Computed values

With DFT (LDA), we obtain for a freestanding sheet of SbGaSe2Te (remark: doubtful) an ionization potential of 4.62 eV.

In the lab, AlAs (cubic, F-43m) shows a band gap of 2.16 eV (indirect). With HSE06@PBE, we obtain for wurtzite AlAs (P63mc) a calculated band gap of 2.38 eV.

With PBE0@PBE, we obtain for the (010) surface of In2GaPAs2 (Cm) (8.3 Å film) an ionization potential of 5.76 eV.

With DFT (PBEsol), we obtain for a (110)-oriented beta-Ga2O3 surface (C2/m) (9.0 Å slab) (remark: doubtful: it includes the strain energy of another functional's geometry) a surface energy of 1.61 J/m2.

In the lab, KNbO3 (P4mm) shows a volume of 12.98 Å³/atom (diffraction). With PW91, we obtain for cubic KNbO3 (Pm-3m) a volume of 12.9 Å³/atom.

With DFT (PBE), we obtain for Ge_C (next to 6 Ti) in trigonal Ti3NbAl2C2 (P3m1) (x_Ge = 25%) a lattice constant a of 3.054 Å, a lattice constant c of 14.74 Å, a mean distance from the doped site to its 6 nearest neighbours of 2.763 Å and a change in volume per atom of 5.389 %.

With DFT (PBE), we obtain for the (001) surface of LaNiSi2 (Cmcm) (8.2 Å film) a work function of 3.80 eV.

Calculations on neutral Ta_Se in trigonal TaInSe2 (P3m1) (36-atom cell, μi = μi(pure element)) with DFT (PBEsol) yield a formation energy of 4.44 eV.

Calculations on monoclinic SeS5 (C2) with optB88-vdW yield a volume of 24.5 Å³/atom.

Calculations on In_Pt (next to 3 S, 1 Se and 2 Te) in monoclinic Pt3TeS3Se2 (Cm) (substitution level 1/9) with rev-vdW-DF2 yield a substitution energy of 0.23 eV.

With mBJ, we obtain for hexagonal Ga2AlAs3 (P6_3mc) a calculated widest gap near the Fermi level of 1.697 eV and a calculated gap between filled and empty levels of 1.697 eV.

Calculations on a (10-10)-oriented rhombohedral Li2HCl surface (R-3m) (6.7 Å slab) with HSE06@PBE yield an electron affinity of 1.57 eV.

Experimentally, CdO (Fm-3m) has a mean surface energy of 0.5 J/m² (rough surface enthalpy from heat of dissolution of powder, heat of solution calorimetry). Calculations on the (001) surface of CdO (Fm-3m) (4.7 Å film) with DFT (PBEsol) yield a surface energy of 0.68 J/m2.

Calculations on a (100)-oriented tetragonal In2AlSb3 surface (I-4m2) (4.5 Å slab) with DFT (PBEsol) yield a mean distance to the nearest neighbour of 2.709 Å, a distance between the film's outermost nuclei of 3.532 Å and a shortest distance between two atoms of 2.618 Å.

With DFT (PBE), we obtain for a (0001)-oriented hexagonal WSn2 surface (P6_222) (12.5 Å slab) a work function of 4.19 eV.

With DFT (PBEsol), we obtain for Sb_Sn (site 1 of 3) in orthorhombic ordered Sn0.3125Ge0.6875 (Pmm2) (substitution level 1/10) (remark: doubtful) a substitution energy of 0.42 eV.

With PET-OMAD-S (machine-learned potential), we obtain for monoclinic ordered In0.5Ga0.1Al0.4As0.2Sb0.8 (C2) a volume of 30.3 Å³/atom.

Calculations on a (001)-oriented monoclinic Ti6GaAl5 surface (C2/m) (11.8 Å slab) with r2SCAN+SOC yield a density of states within about 0.2 eV of the Fermi level of 0.795 states/eV per atom.

Calculations on monoclinic Mg5HgSTe3Se2 (Cm) with DFT (PBE) yield a hole mass (harmonic mean over directions) of 0.408 m_e.

Calculations on neutral Zn_Sc in cubic ScTaReZn (F-43m) (supercell size: 32 atoms) with DFT (PBEsol) yield a mean outward shift of the defect site's first shell of neighbours of -0.053 Å and a largest shift of a host atom of 0.112 Å.

Experimentally, TiO2 (rutile, P42/mnm) has a mean surface energy of 2.2 J/m² (calorimetry). Calculations on the (010) surface of TiO2-II (Pbcn) (10.9 Å film) with DFT (LDA) yield a surface energy of 1.26 J/m2.

With PBEsol+D3(BJ), we obtain for trigonal BeZn2SSe2 (P3m1) (remark: doubtful: it includes the strain energy of another functional's geometry) a formation energy of -0.68 eV/atom.

With WC, we obtain for C_N (next to 1 Al and 5 Sc) in tetragonal ordered Sc0.75Al0.25N (I4/mmm) (substitution level 1/16) (remark: doubtful) a net spin moment of the cell of 0.466 μB and a largest spin moment on one atom of 0.209 μB.

Calculations on the (010) surface of CoNiGeSi (Pmn21) (15.8 Å film) with optB86b-vdW yield a calculated band gap of 0.00 eV.

As measured, SnO2 (P42/mnm) has a volume of 11.91 Å³/atom (diffraction). With DFT (PBE), we obtain for cassiterite (SnO2) a volume of 12.5 Å³/atom.

Calculations on Br substituting for Te (site 3 of 9) in Bi2Sb4Te9 (P1) (1 in 18) with r2SCAN+D3(BJ) yield a substitution energy of -0.33 eV.

With HSE03, we obtain for a sheet of O1-NiO2 (P-3m1) (1 layer) an electron affinity of 6.89 eV.

Calculations on neutral Ta_Si (site 1 of 2) in orthorhombic TaTi3Si4 (Pmmm) (32-atom cell, μi = μi(pure element)) with MACE-MPA-0 (machine-learned potential) yield a formation energy of 0.67 eV.

Calculations on a (11-20)-oriented R8 Sn surface (hydrogen-terminated film, 12.7 Å thick) with DFT (PBEsol) yield an ionization potential of 4.33 eV.

With DFT (PBEsol), we obtain for the (11-20) surface of Na4TlCl4Br (R-3m) (4.1 Å film) a calculated band gap of 4.21 eV.

With DFT (PBE), we obtain for a (001)-oriented orthorhombic BaSn surface (Cmcm) (11.8 Å slab) a work function of 2.95 eV.

With SevenNet-l3i5+D3(BJ) (machine-learned potential), we obtain for MgSn2PbO4 (I4mm) a shear modulus (Hill average) of 15.15 GPa, a Young's modulus (Hill average) of 39.39 GPa, an elastic constant C11 of 144.3 GPa, an elastic constant C12 of 1.70 GPa, an elastic constant C13 of 8.86 GPa and an elastic constant C33 of 31.50 GPa.